DFT results

formula  space group  system  functional  remark  result  lab value
NiCo2HfO6  R3  -  HISS  -  calculated VBM–CBM gap 3.53 eV  -
InCl3 (indium(III) chloride)  -  two-dimensional crystal, fixed InBr3 cell  r2SCAN meta-GGA  -  E_vac − E_CBM 4.56 eV  -
SrCuO2  Cmcm  uniaxial [001] strain of -1.2%  r2SCAN meta-GGA  -  a-axis length 3.605 Å; lattice constant b 16.27 Å; lattice parameter c 3.883 Å; mass per unit volume 5.342 g cm⁻³; ⟨dNN⟩ 2.050 Å; minimum first-shell distance around Cu 1.901 Å  SrCuO2 (Cmcm): a = 3.57, b = 16.32, c = 3.91 Å (300 K, on the paper's own axes); unstrained SrCuO2 (Cmcm): density = 5.32 g/cm³ (single crystal, X-ray density)
RhNiSi3Ge  Cm  -  PBEsol+DMFT  -  highest long-lived on-site d-electron moment in the paramagnetic (PM) phase 0.022 μ_B; largest unscreened (instantaneous) d-shell local moment 1.129 μ_B; quasi-particle mass in units of the bare band mass 1.040  -
BaGeBr6  Fm-3m  -  r2SCAN meta-GGA  doubtful  hole effective mass (harmonic mean over directions) 2.111 mₑ  -
KCdCrBr6  P312  -0.5% biaxial strain in the (0001) plane  DD-PBE0  -  calculated VBM–CBM gap 4.12 eV  -
Cd3HgS4  Amm2  -  HSE06+BSE  -  median optical transition energy 4.576 eV  -
NbTiN  P4/nmm  -  BEEF-vdW  -  lowest q = 0 optical phonon frequency ν_opt (minus sign if imaginary) 125.6 cm-1  -
Cs2AuRhF6  Fm-3m  fixed Cs2AgRhF6 cell  DD-r2SCANH  -  calculated VBM–CBM gap 3.86 eV  -
CuCAsS  R3m  -  DFT (PBEsol)  -  formation energy 0.78 eV per atom  -
BaLaO6I  P312  -  SevenNet-0 (machine-learned potential)  -  elastic stiffness coefficient c44 26.15 GPa; Poisson's ratio νH in the Hill approximation 0.320; isotropic aggregate VP 4.505 km/s; polycrystalline transverse sound velocity 2.316 km/s; θD^el 293.0 K  -
Y2ScGaN4  Cmmm  -  DFT (PBEsol)  -  polycrystalline transverse sound velocity 4.261 km/s; θD^el 604.2 K  -
Cs2MnF6 (cesium hexafluoromanganate(IV))  P-3m1  -  vdW-DF-cx  -  net magnetic moment μ 0.33 μB per atom  -
InGa6N7  R3m  uniaxial [1-100] strain of -1.5%  r2SCAN meta-GGA  -  average lateral strain 0.393 %  -
Fe3CoNi4  P4/mmm  -  SevenNet-l3i5 (machine-learned potential)  -  Voigt–Reuss–Hill shear modulus 83.40 GPa; Hill-averaged Young's modulus 221.0 GPa; elastic stiffness coefficient c11 334.6 GPa; elastic stiffness coefficient c12 92.71 GPa; elastic stiffness coefficient c13 188.8 GPa; elastic stiffness coefficient c33 299.0 GPa  -
C4H4GaI3N2  P-1  at a pressure of 6 GPa  SCAN0  -  calculated lowest direct band-gap energy E_dir 3.910 eV  -